DFT results

Q: What does GFN1-xTB (tight binding) give for zinc-blende SiGe [F-43m]?
A: The mean atomic volume is 23.1 Å³ per atom.

Task: estimate the DFT (r2SCAN) result for Sc3YGaN5 [R3m].
Answer: mean atomic volume 11.6 Å³ per atom

Task: estimate the DFT-LDA result for YLaO3 [P3m1, #156] (+1.5% [0001] uniaxial strain).
Answer: mean atomic volume 14.5 Å³ per atom

Q: What does DFT (PBE) give for Zr2HfBa3O9 [Cmmm, #65]?
A: The mean atomic volume is 15.1 Å³ per atom.

Task: estimate the SevenNet-0 (machine-learned potential) result for Ag2LiF6 [P321, #150].
Answer: mean atomic volume 14.2 Å³ per atom

Q: What does PBE+D3(BJ) give for α-HgI2 [P42/nmc, #137] (-2.4% (001) biaxial strain)?
A: The mean atomic volume is 39.4 Å³ per atom.
When unstrained HgI2 (P42/nmc) is measured, the volume is 39.46 Å³/atom (diffraction).

Q: What does DFT (PBE) give for NaCl-type RbBr (+3% (110) biaxial strain)?
A: The mean atomic volume is 44.8 Å³ per atom.
Measurements on unstrained RbBr (Fm-3m) find a volume of 40.65 Å³/atom (diffraction).

Q: What does DFT (PBEsol) give for V2HfN3 [I4/mmm, #139]?
A: The mean atomic volume is 9.7 Å³ per atom.

Task: estimate the DFT (r2SCAN) result for ordered PdSn0.5Si0.5 [Pmn21, #31].
Answer: mean atomic volume 17.1 Å³ per atom

Task: estimate the PET-OMat-S (machine-learned potential) result for ZrPbO2Se [P4/mmm, #123] (at p = 6 GPa).
Answer: mean atomic volume 18.2 Å³ per atom

Q: What does GFN1-xTB (tight binding) give for ordered In0.5Al0.5P [F-43m, #216]?
A: The mean atomic volume is 23.8 Å³ per atom.

Q: What does DFT (r2SCAN) give for ordered Sn0.25Si0.75 [Pmma, #51]?
A: The mean atomic volume is 23.1 Å³ per atom.

Task: estimate the PET-OMAD-S (machine-learned potential) result for Ti2ZrN3 [Immm, #71] (+1% (001) biaxial strain).
Answer: mean atomic volume 10.3 Å³ per atom

Q: What does DFT (PBEsol) give for PtHgPb4 [I422]?
A: The mean atomic volume is 25.5 Å³ per atom.

Task: estimate the PET-OMat-S (machine-learned potential) result for Ga3Al3P5Sb [P3m1].
Answer: mean atomic volume 22.2 Å³ per atom

Task: estimate the optB88-vdW result for VTaLi2O6 [R3, #146] (+3% [0001] uniaxial strain).
Answer: mean atomic volume 10.4 Å³ per atom

Task: estimate the vdW-DF result for Sn7Ir5 [I4mm, #107].
Answer: mean atomic volume 21.8 Å³ per atom

Task: estimate the DFT (PBE) result for ordered LiGa0.5Al0.5Ge [P-4m2, #115].
Answer: mean atomic volume 18.4 Å³ per atom

Task: estimate the DFT (PBE) result for ordered KTa0.5Nb0.5O3 [P4mm, #99].
Answer: mean atomic volume 13.2 Å³ per atom

Task: estimate the SCAN result for AlYO3 [R32, #155] (-2% [0001] uniaxial strain).
Answer: mean atomic volume 11.2 Å³ per atom
As measured, unstrained AlYO3 (P63/mmc) has a volume of 12.34 Å³/atom (diffraction).

Task: estimate the MS2 result for LiLuO2 [I41/amd].
Answer: mean atomic volume 11.7 Å³ per atom

Q: What does rev-vdW-DF2 give for WSnSe4 [P3m1, #156] (at p = 4 GPa)?
A: The mean atomic volume is 21.6 Å³ per atom.

Q: What does DFT (PBE) give for Sr6N2BiP [Fm-3m, #225]?
A: The mean atomic volume is 27.7 Å³ per atom.

Q: What does SevenNet-0 (machine-learned potential) give for ordered HfSnS3.5Se0.5 [Cm, #8] (+2% (001) biaxial strain)?
A: The mean atomic volume is 24.8 Å³ per atom.